Crystal, Space group, System, Theory, Remark, Result, measured
trigonal HgSe, "P3221, #154", +0.8% uniaxial deformation along [1-100], TASK, -, effective mass of electrons 0.52 mₑ, "unstrained HgSe (sphalerite, F-43m): electron mass 0.029 m_e"
orthorhombic Bi2FeO6, "Pnnm, #58", -, r²SCAN, -, a 5.350 Å; b-axis lattice constant 5.709 Å; lattice constant c 8.461 Å; volumetric mass density 7.322 g/cm³; ⟨d_NN⟩ 1.947 Å; minimum first-shell coordination distance d_min of Bi 2.239 Å, -
RuGeO4, Cmmm, -, BEEF-vdW, "doubtful: the average over energy may be far from the value at the Fermi level itself, and can even change the other way", DOS near E_F (about ±0.2 eV) 0.587 states/eV per atom, -
rhombohedral Cr2MnO6Sn, "R3, #146", -, TPSS, -, maximum local spin moment 4.348 Bohr magnetons, -
Cs2KCrF6, Fm-3m, -, DD-r²SCANH, -, calculated bandgap energy 10.01 eV, -
orthorhombic AuBi2Cu2Ni3, "Amm2, #38", -, MACE-MPA-0 (machine-learned potential), -, lowest q = 0 optical phonon frequency ν_opt (minus sign if imaginary) 50.83 cm-1, -
tetragonal AgHf3Mn2, "P4/mmm, #123", under 15 GPa, PBEsol+DMFT, -, maximum PM-phase persistent d-shell moment 0.246 Bohr magnetons; largest instantaneous d-electron local moment 1.762 Bohr magnetons; quasiparticle mass enhancement 1.211, -
monoclinic MoSe4Sn, "C2/m, #12", -, revTPSS, -, DOS near E_F (about ±0.2 eV) 0.616 states/eV per atom, -
rhombohedral RbScTe2, "R-3m, #166", -, DFT-LDA, -, harmonic mean of the directional hole effective masses 0.250 mₑ; isotropic shear modulus μ (Hill approximation) 22.66 GPa; E_VRH 57.04 GPa; elastic stiffness coefficient c11 68.13 GPa; elastic stiffness coefficient c12 20.44 GPa, -
triclinic Hg3Pb2Rb2S8, "P-1, #2", -, r²SCAN, -, volume 29.8 Å³ per atom, -
body-centered cubic Pd, -, -, r²SCAN, -, volume 15.1 Å³ per atom, Pd (Fm-3m): volume 14.71 Å³/atom (diffraction)
orthorhombic ordered Zr0.5Ti2.5S4, "Cmmm, #65", +1.5% uniaxial deformation along [001], GFN1-xTB (tight binding), -, calculated bandgap energy 0.00 eV, -
tetragonal Co2O5Y2, "P42/m, #84", -, LDA+U, -, DOS near E_F (about ±0.4 eV) 0.242 states/eV per atom; DOS spin polarization near E_F 51.26 %; maximum local spin moment 1.891 Bohr magnetons, -
hexagonal Al2GaMn, "P63/mmc, #194", parallel (FM) spin order, DFT-LDA, doubtful, volume 14.1 Å³ per atom, -
orthorhombic Fe3Mn4Pt, "Pmmm, #47", -, PET-OMat-S (machine-learned potential), -, volume 11.6 Å³ per atom, -
BiHf5N4, C2/m, -, PET-OMat-S (machine-learned potential), -, lowest q = 0 optical phonon frequency ν_opt (minus sign if imaginary) -37.28 cm-1, -
LaB6, Pm-3m, -, DFT-LDA, -, volume 9.9 Å³ per atom, volume 10.26 Å³/atom (diffraction)
monoclinic Hg4SSe2Te, "C2, #5", -, SCAN+rVV10, doubtful: it includes the strain energy of another functional's geometry, total energy with respect to the P-4m2-ordered phase -0.932 meV per atom, -
cubic Br6In2W, "Fm-3m, #225", -, BEEF-vdW, -, volume 33.1 Å³ per atom, -
Zn2Sb2O7, C2/m, +2.4% uniaxial strain along [001], GW (G0W0@HSE06), -, calculated E_g (direct) 4.497 eV, -
Mg2ScNi9, R-3m, -1% biaxial strain in the (0001) plane, PET-OMat-S (machine-learned potential), -, volume 12.7 Å³ per atom, -
tetragonal GaNi5P, "P4/mmm, #123", -, r²SCAN, -, volumetric mass density 8.310 g/cm³; ⟨d_NN⟩ 2.301 Å; a 3.576 Å; lattice constant c 6.159 Å; Ni-site bond distance averaged over the first neighbor shell 2.399 Å, -
rhombohedral Cl6PbSr, "R-3m, #166", in the unit cell of SrPtCl6, r²SCAN+rVV10, doubtful, harmonic mean of the directional hole effective masses 0.592 mₑ, -
orthorhombic Al2CoSr, "Cmcm, #63", -, HSE, -, E_form -0.13 eV/atom, -